Formula & Symmetry & Case & Theory & Result & measured \\
\hline
trigonal YCa2B2N4Cl & P-3m1, No. 164 & - & r2SCAN & G-modulus 30 GPa; elastic modulus 79 GPa & - \\
orthorhombic CuZr3N & Cmcm, No. 63 & - & r2SCAN & energy cost of the most favourable interchange of two atoms of different species 3.57 eV & - \\
orthorhombic Ta9Si2B9 & Cmmm, No. 65 & - & r2SCAN & magnetic moment 0.00 μB per atom & - \\
orthorhombic Mn2YbAsN & Cmcm, No. 63 & - & r2SCAN & density 8.07 g/cm3; decomposition energy (negative if stable) 7 meV atom⁻¹; cohesion energy 4.15 eV per atom; electronic DOS g(EF) 0.22 per eV per atom & - \\
monoclinic Ga4Sb3As & C2, No. 5 & - & r2SCAN+rVV10 & magnetic moment 0.00 μB per atom & - \\
Nb3Te2I6 & P3m1 & (0001) surface & r2SCAN+D4 & surface energy per unit area 0.11 J/m² & - \\
Li3Ag14HBr18 & P31m & - & HSE06 & calculated direct gap Eg^dir 2.52 eV & - \\
triclinic CuY3O6 & P-1, No. 2 & - & r2SCAN+U & density 5.50 g/cm3; decomposition energy (negative if stable) 34 meV atom⁻¹ & - \\
low-temperature lawsonite CaAl2Si2O7(OH)2·H2O & Pna21, No. 33 & - & r2SCAN & G-modulus 75 GPa; elastic modulus 189 GPa & - \\
monoclinic ReMo3Si8 & C2/m, No. 12 & - & r2SCAN & density 7.30 g/cm3; decomposition energy (negative if stable) 28 meV atom⁻¹; cohesion energy 5.57 eV per atom; electronic DOS g(EF) 0.22 per eV per atom & - \\
YPtSb & F-43m & (110) surface & r2SCAN & surface energy per unit area 1.24 J/m² & - \\
trigonal Al3Ga32CdN36 & P3m1, No. 156 & - & r2SCAN & G-modulus 106 GPa; elastic modulus 269 GPa & - \\
monoclinic Sr2CdGe3P6O24 & C2/c, No. 15 & - & r2SCANh & calculated energy band gap 5.26 eV & - \\
orthorhombic Ta3N5 & Cmcm, No. 63 & - & PBEsol & ΔEf -1.15 eV per atom & formation enthalpy = -849.8 kJ/mol (powder, high-temperature oxide melt drop solution calorimetry) \\
LiAgCdAl2S5 & C222 & - & r2SCAN+rVV10 & magnetic moment 0.00 μB per atom & - \\
BeGaAsTe & P2221 & - & r2SCAN+rVV10 & atomic volume 22.5 A^3/atom & - \\
triclinic Ga2Nd2SrO7 & P1, No. 1 & (311) surface & r2SCAN & surface energy per unit area 1.28 J/m² & - \\
orthorhombic Ti2AsH & Cmcm, No. 63 & (011) surface & r2SCAN & surface energy per unit area 1.41 J/m² & - \\
calcite-type AlBO3 & R-3c & - & r2SCAN & ΔEf -2.96 eV per atom & - \\
rhombohedral AuPdY3 & R3, No. 146 & hydrogen interstitial (H_{i}) & r2SCAN & H–host binding energy for a single guest atom 1.05 eV; lattice volume expansion due to a single hydrogen interstitial -0.9 Å³; Δμ_tot of the cell upon incorporation of a single H atom 0.00 μB & - \\
rhombohedral Al3Pm & R-3m, No. 166 & - & r2SCAN & atomic volume 20.4 A^3/atom & - \\
rhombohedral Lu2Te3 & R-3m, No. 166 & - & r2SCAN & G-modulus 13 GPa; elastic modulus 32 GPa & - \\
triclinic Cs3C14 & P-1, No. 2 & - & r2SCAN+rVV10 & ΔEf -0.05 eV per atom & - \\
Cs2K5SbTe2 & I4/mmm & - & G0W0 from r2SCAN, before the exciton & calculated fundamental gap from G0W0 without electron–hole interaction 2.30 eV & - \\
ZrAsP & C2/m & - & r2SCAN & compression modulus 93 GPa & - \\
orthorhombic GePSe & Pnna, No. 52 & - & r2SCAN+rVV10 & compression modulus 27 GPa & - \\
GeTa2O6 & P1 & - & r2SCANh & atomic volume 14.1 A^3/atom & - \\
La2InAlO6 & P21/c & - & r2SCANh & atomic volume 12.4 A^3/atom & - \\
Ti4Be2C5 & P-3m1 & (01-13) surface & r2SCAN & surface energy per unit area 1.78 J/m² & - \\
hexagonal Cu3As & P63cm, No. 185 & (11-21) surface & r2SCAN+rVV10 & surface energy per unit area 0.82 J/m² & - \\
Mg29In2Te32 & P-42m & (100) surface & r2SCAN+rVV10 & surface energy per unit area 0.76 J/m² & - \\
cubic Ni3MgLi2O8 & P4332, No. 212 & (100) surface, nonmagnetic calculation & r2SCAN & IP 5.95 eV & - \\